Computed values

## TaFeSi (P2_1/m)
DFT (r2SCAN) results
DOS at EF: 0.51 per eV per atom

## Ba2Ru2Ge2C (C2/m)
DFT (r2SCAN) results
resistivity × MFP, worst axis: 56.3 ×10⁻¹⁶ Ω m²

## Be2Cm2GeO7 (P-42_1m)
DFT (r2SCAN) results
energy offset ΔE to the next same-spin valence band: 0.04 eV

## Fe2NiPdN (P4/mmm)
DFT (r2SCAN) results
ħω_p (intraband, unscreened): 3.38 eV
minimum unscreened ħω_p over polarizations: 3.17 eV
solar-weighted absorptance of an optically thick sample: 46 %
daylight transmission at 10 nm thickness: 27 %
spectral width of the hyperbolic regime: 0.00 eV
average interband contribution to Im(ε) in the 800–2500 nm range: 32

## Sr2GdO4 (Pbam)
DFT (r2SCAN) results
avg. Bader charge (Sr): 1.57 e
avg. Bader charge (Gd): 2.12 e
avg. Bader charge (O): -1.32 e

## RbMgVI6 (C2)
r²SCAN+U+rVV10 results
effective density of states in the valence band at 300 K: 8.4e+19 per cm³
energy offset ΔE to the next same-spin valence band: 0.09 eV
absolute energy difference between the majority- and minority-spin VBMs: 0.12 eV

## Ti3Al2Sn (Cmmm)
DFT (r2SCAN) results
DOS at EF: 0.54 per eV per atom

## La2ScIn (P4/mmm)
DFT (r2SCAN) results
real part of the dielectric constant at a wavelength of 633 nm: -8.4
ε2 at 633 nm: 19

## Cu2MnSnTe2Se2 (C2)
r²SCAN+rVV10 results
max. atomic-sphere spin moment ms: 4.22 μ_B

## Na6PtAs2 (R-3m)
hybrid DFT (HSE06) results
calculated Eg (direct): 0.69 eV
calculated band-gap energy (incl. SOC): 0.32 eV
calculated smallest same-k valence-to-conduction gap with SOC: 0.58 eV

## Sc10Ge3Te3 (P-62m)
DFT (r2SCAN) results
remark: metallic, and in good metals electrons carry most of the heat
bulk-to-shear modulus ratio: 1.62
speed of longitudinal sound waves: 5.40 km/s
transverse speed of sound: 3.14 km/s
Debye-averaged speed of sound: 3.48 km/s
Debye temperature θD: 374 K
lower limit of lattice thermal conductivity: 0.84 W m-1 K-1

## V3P6O20 (C222_1)
r²SCAN+U results
formation energy per atom: -2.46 eV per atom

## YbGeTe3 (P-31m)
r²SCAN+rVV10 results
Yb 5d partial density of states at the Fermi level per eV per Yb atom: 0.13
Yb 4f partial density of states at the Fermi level per eV per Yb atom: 2.43
Ge 4s partial density of states at the Fermi level per eV per Ge atom: 0.021
Ge 4p partial density of states at the Fermi level per eV per Ge atom: 0.059
Te 5s partial density of states at the Fermi level per eV per Te atom: 0.009
Te 5p partial density of states at the Fermi level per eV per Te atom: 0.54

## MgAgAu4 (C2/m)
DFT (r2SCAN) results
nearest-neighbour Au–Au distance: 2.87 Å
shortest Ag–Au distance: 2.89 Å
shortest Mg–Au distance: 2.89 Å

## MoTe2 (P6_3mc)
r²SCAN+rVV10 shifted to the HSE06 gap results
n∞: 3.84
high-frequency relative permittivity: 14.8
index of refraction n for 589 nm light: 4.70
optical birefringence (λ → ∞): 0.829
Δn at 589 nm: 0.844
lowest photon energy with direct absorption coefficient α_dir ≥ 1 μm⁻¹: 1.44 eV
measured: MoTe2 (2H, P63/mmc): refractive index 3.3 (at 1550 nm, along c, spectroscopic ellipsometry), electronic permittivity 20.3 (in the basal plane, infrared reflectivity); MoTe2 (P63/mmc): size of the birefringence 1.54 (roughly, negative, for light of 1,550 nm, by spectroscopic ellipsometry, on exfoliated multilayer flakes)

## Zr3Co2NiAl3 (P-62m)
DFT (r2SCAN) results
G: 73.0 GPa
modulus of elasticity: 187 GPa
Poisson's ratio (μ): 0.28
crystallographic density Dx: 6.23 g cm⁻³
bulk modulus: 143 GPa
AU: 1.3

## Pb5(AsO4)3Cl (P6_3/m)
r²SCAN shifted to the HSE06 gap results
ordinary refractive index at 589 nm: 2.12
refractive index nc at 589 nm: 2.13
measured: refractive index 2.147 (apatite, at 589 nm, in the basal plane), refractive index 2.128 (apatite, at 589 nm, along c)

## Co7Pd (P-6m2)
DFT (r2SCAN) results
formation energy per atom: 0.06 eV per atom

## LiSmGe (P-62m)
DFT (r2SCAN) results
absorptive part of the interband relative permittivity at 3 eV: 13
absorptive part of the interband relative permittivity at 5 eV: 6.2

## Ba3Pd2Ga2 (Immm)
DFT (r2SCAN) results
DOS at EF: 0.49 per eV per atom

## TmCo12B6 (R-3m)
DFT (r2SCAN) results
resistivity × MFP, worst axis: 16.7 ×10⁻¹⁶ Ω m²
degree of transport spin polarisation: 53 %

## Fr2AgAmBr6 (Fm-3m)
r²SCAN+rVV10 results
avg. Bader charge (Fr): 0.87 e
avg. Bader charge (Ag): 0.57 e
avg. Bader charge (Am): 1.83 e
avg. Bader charge (Br): -0.69 e

## Fr2Li2P2S6 (C2/m)
r²SCAN+rVV10 results
per-atom electron population of the occupied P(3p) states: 2.9
per-atom electron population of the occupied S(3p) states: 4.8
normalized first moment of the occupied S 3p projected density of states about the VBM: -1.90 eV

## Sr4CaAu2O8 (I4/mmm)
DFT (r2SCAN) results
elastic constant C11: 148 GPa
elastic constant C12: 142 GPa
elastic constant C13: 35.7 GPa
elastic constant C33: 206 GPa
elastic constant C44: 28.4 GPa
elastic constant C66: 88.8 GPa

## ordered Na0.5Li1.5PbO3 (C2/m)
DFT (r2SCAN) results
formation energy per atom: -1.54 eV per atom

## C17H15BrO (P2_1)
r²SCAN+rVV10 results
volume per atom: 10.0 Å3/atom

## beta-LiRhO2
r²SCAN + SOC results
spin-splitting energy ΔE (VB): 0.00 meV
spin-splitting coefficient αVB: 0.00 eV Å
SOC-induced conduction-band spin splitting: 0.00 meV
conduction-band spin-splitting coefficient α: 0.00 eV Å

## Ti6CO2 (Pnnm)
DFT (r2SCAN) results
ħω_p (intraband, unscreened): 2.17 eV
minimum unscreened ħω_p over polarizations: 1.75 eV
lowest plasmon energy: 15.31 eV
solar-weighted absorptance of an optically thick sample: 47 %
daylight transmission at 10 nm thickness: 25 %
spectral width of the hyperbolic regime: 0.00 eV

## Mn3(SeO3)3·H2O (P-1)
r²SCAN+U results
hole eff. mass (6° from [1−1−1]): 1.0 m_e
hole eff. mass (15° from [11−1]): 5.0 m_e

## Ag2AsS2 (Pc)
DFT (r2SCAN) results
VB1–VB2 splitting: 0.13 eV

## CaYCuS3 (Pnma)
DFT (r2SCAN) results
me* along b: 0.40 m_e
electron effective mass along a: 1.1 m_e
electron mass parallel to the c-axis: 1.2 m_e

## ordered Sc3Ga0.5Al0.5 (P4/mmm)
DFT (r2SCAN) results
saturation magnetization: 0.25 T
spin polarization ratio at the Fermi level: 63 %